Computed values

Crystal; Space group; Case; measured; Theory; Result
rock salt lanthanum phosphide; Fm-3m, #225; biaxially strained by -1.2% in the (001) plane; unstrained LaP (Fm-3m): volume 27.18 Å³/atom (diffraction); PBEsol; volume 26 Å³/atom
YGaN2; R-3m; -; -; PBE; volume 12 Å³/atom
monoclinic W₃Ta₂CN₄; Cm, #8; -; -; PBEsol; "density 15.79 g/cm³; mean distance to the nearest neighbour 2.181 Å; lattice constant a 7.586 Å; lattice constant b 2.894 Å; lattice constant c 9.902 Å; β of the conventional cell 108.3 °"
GaAl3N4; Cm; -; -; PBEsol; "shortest distance from Ga to its first shell of neighbours 1.933 Å; longest distance from Ga to its first shell of neighbours 1.952 Å"